Computed values

orthorhombic Ac1 Cd1 Rb1 Te3 (Cmcm)
functional: HSE06
calculated band gap E_g: 2.43 eV

orthorhombic Gd2 O6 W1 (P212121)
functional: r2SCAN+U
calculated band gap E_g: 3.83 eV

rhombohedral Ge1 I6 Pt1 (R-3)
functional: HSE06
calculated band gap E_g: 0.68 eV

TlGaSe2 (I4/mcm)
functional: HSEsol
calculated band gap E_g: 0.79 eV
measured: TlGaSe2 (monoclinic, C2/c): band gap = 1.95 eV (indirect)

triclinic Bi1 O5 Rb5 (P1)
functional: r2SCAN
calculated band gap E_g: 1.65 eV

rhombohedral Ru5 Ta3 Ti2 (R-3m)
functional: PBE
calculated band gap E_g: 0.00 eV

triclinic Ge5 Rb2 S11 (P1)
functional: HSE06
calculated band gap E_g: 2.92 eV

NaLiTe (Pnma)
functional: DD-r2SCANH with spin-orbit coupling
calculated band gap E_g: 3.82 eV

cubic Cs2 F6 S1 (Fm-3m)
functional: HSE06
calculated band gap E_g: 5.18 eV

hexagonal Al1 Cs1 F4 (P-62m)
functional: HSE06
calculated band gap E_g: 9.33 eV

rhombohedral Li4 Sr1 Te3 (R-3m)
functional: PBE
calculated band gap E_g: 2.36 eV

Ca2PbO4 (Pbam)
functional: HSE06
calculated band gap E_g: 2.77 eV
measured: band gap = 2.94 eV (orthorhombic, powder)

cubic La3 Li3 Sb4 (I-43d)
functional: HSE06
calculated band gap E_g: 0.59 eV

SrNb2O6 (Pmm2)
functional: HSE06
calculated band gap E_g: 3.26 eV
measured: SrNb2O6 (P21/c): band gap = 4.18 eV (powder, UV-vis diffuse reflectance absorption edge)

Cs2RbInCl6 (R-3)
functional: HSE06
calculated band gap E_g: 5.28 eV

trigonal Ga1 K1 Mo2 O8 (P-3m1)
functional: r2SCAN
calculated band gap E_g: 4.45 eV

orthorhombic F1 Li3 O1 (Cmcm)
functional: HSE06
calculated band gap E_g: 5.81 eV

monoclinic Bi2 O5 Tc1 (C2/m)
functional: HSE06
calculated band gap E_g: 2.55 eV

monoclinic Ir1 Ni1 P1 S3 (P21)
functional: r2SCAN+rVV10
calculated band gap E_g: 0.19 eV

FeMoO4F (C2/c)
functional: PBE+U
calculated band gap E_g: 2.27 eV

tetragonal La1 Li1 O2 (I41/amd)
functional: r2SCAN+rVV10
calculated band gap E_g: 3.37 eV

monoclinic Al1 Bi1 O3 (Cm)
functional: HSE06
calculated band gap E_g: 3.19 eV

orthorhombic F7 Rh1 (Imm2)
functional: r2SCAN
calculated band gap E_g: 0.30 eV

orthorhombic Ca2 Ni1 Si2 (Cmcm)
functional: r2SCAN
calculated band gap E_g: 0.00 eV